| Crystal | Space group | Case | experiment | Functional | Remark | Result |
|---|---|---|---|---|---|---|
| Bi1 Cu1 O2 | No. 156 | pressure: 4 GPa | - | DFT-PBE | - | change in volume -4.913 % |
| La1 Te6 Y1 | - | 2D slab, +0.75% equibiaxial in-plane strain | - | WC | - | work function 5.3 eV |
| Nb2Mo4IrPt | Pm | -0.8% uniaxial strain along [010] | - | PET-OMAD-S (machine-learned potential) | - | volume 16 Å³/atom |
| O6 Ru1 Sr2 Zr1 | No. 38 | pressure: 2 GPa | - | PET-OMat-S (machine-learned potential) | doubtful | volume 13 Å³/atom |
| Ge1 Te1 Tl1 | - | 2D slab | - | MS2 | - | work function 5.3 eV |
| Al1 Ga1 In1 S6 Sc1 | No. 146 | (112̄0) in-plane biaxial strain of -1.5% | - | DFT-PBE | - | calculated smallest direct gap 1.756 eV |
| Li1 Sc1 Te2 | No. 166 | - | - | PET-OMat-S (machine-learned potential) | - | formation energy -1.2 eV/atom |
| InAl3N4 | Cm | -0.5% uniaxial strain along [001] | - | PET-OMAD-S (machine-learned potential) | - | volume 12 Å³/atom |
| Ge1 Re1 Ti1 | No. 189 | [112̄0] axis strained uniaxially by +1% | - | DFT-r2SCAN | - | energy relative to the unstrained cell 1.244 meV/atom; uniaxial stress, positive in tension 2.724 GPa |
| O4 Ti1 V1 | No. 65 | - | - | DFT (LDA) | doubtful: it includes the strain energy of another functional's geometry | formation energy -3.1 eV/atom |
| F3 Nb1 Rb1 | No. 221 | [110] axis strained uniaxially by +1.2% | - | CHGNet 0.3.0 (machine-learned potential) | - | energy relative to the unstrained cell 0.332 meV/atom; uniaxial stress, positive in tension 0.450 GPa |
| F7 Ge1 Tl3 | No. 127 | (001) in-plane biaxial strain of +0.8% | - | DFT-PBEsol | - | hole mass (harmonic mean over directions) 1.169 m_e; energy relative to the unstrained cell -0.018 meV/atom; mean in-plane stress, positive in tension 0.284 GPa |
| Mo2 Nb1 | No. 164 | - | - | DFT-PBEsol | - | calculated band gap 0.0 eV |
| Mo4 Ta1 Ti1 | No. 10 | (001) in-plane biaxial strain of +1.5% | - | DFT-r2SCAN | - | longest distance from Ti to its first shell of neighbours 3.178 Å; strain normal to the (001) plane -1.439 % |
| Al3 B5 N8 | No. 25 | pressure: 0.5 GPa | - | GLLB-SC | - | electron effective mass 0.54 m_e |
| Sc2 Se1 Te2 | - | 2D slab | - | SevenNet-l3i5 (machine-learned potential) | - | mean in-plane Young's modulus of the sheet 44.87 N/m |
| lithium metagermanate (Li₂GeO₃) | No. 36 | - | - | DFT-PBEsol | - | formation energy -2.1 eV/atom |
| Ba3 Hf1 O9 Ti2 | No. 99 | (001) in-plane biaxial strain of -1.2% | - | SevenNet-l3i5+D3(BJ) (machine-learned potential) | - | volume 13 Å³/atom |
| Bi2 Fe1 O6 Y1 | No. 146 | - | - | DFT-PBEsol | - | magnetic moment 0.5 μB/atom |
| CuPt-ordered InAlP2 | R3m | - | - | DFT-PBEsol | - | volume 23 Å³/atom |
| SrLuFe4O7 | Cc | - | - | PBE+U | - | lattice constant a 6.233 Å; lattice constant b 10.95 Å; lattice constant c 10.44 Å; β of the conventional cell 90.40 ° |
| VO2 | I4/mmm | spins alternating (001) planes | VO2 (monoclinic, P21/c): density 4.65 g/cm³ (X-ray density) | DFT-PBEsol | - | density 1.985 g/cm³; mean distance to the nearest neighbour 1.757 Å |
| Ba1 O4 Pb1 Ti1 | No. 107 | - | - | PBE+U | - | volume 15 Å³/atom |
| ordered RuGe₀.₇₅Si₀.₂₅ | No. 146 | - | - | optB88-vdW | doubtful: it includes the strain energy of another functional's geometry | formation energy -0.3 eV/atom |
| Al2 Ni1 Ru1 | No. 123 | -1.5% strain along [100], no Poisson relaxation | - | DFT-PBEsol | - | lowest optical phonon at the zone centre (negative if imaginary) 172.4 cm⁻¹ |
| GeBiSbTe4 | - | sheet, +2% biaxial strain in its plane | - | WC | doubtful | ionization potential 4.8 eV |
| A-type scandium oxide | - | - | Sc2O3 (Ia-3): volume 11.96 Å³/atom (diffraction) | DFT-PBEsol | - | volume 11 Å³/atom |
| O4 Pb2 Sn1 Zn1 | No. 107 | - | - | rev-vdW-DF2 | - | density 7.304 g/cm³; mean distance to the nearest neighbour 2.193 Å; lattice constant a 3.959 Å; lattice constant c 19.22 Å; mean distance from the Pb site to its 4 nearest neighbours 2.331 Å |
| cubic double perovskite strontium zinc tungstate | - | pressure: 2 GPa | - | DFT-PBE | doubtful | hole mass (harmonic mean over directions) 0.709 m_e |
| C2 Ta1 Ti1 | No. 59 | - | - | r2SCAN+rVV10 | - | calculated band gap 0.0 eV |
| La1 O6 Ru1 Sn1 Ti1 | No. 216 | - | - | DFT-PBE | - | volume 12 Å³/atom |
| L12 Fe₃Ni | - | - | - | WC | - | magnetic moment 1.5 μB/atom |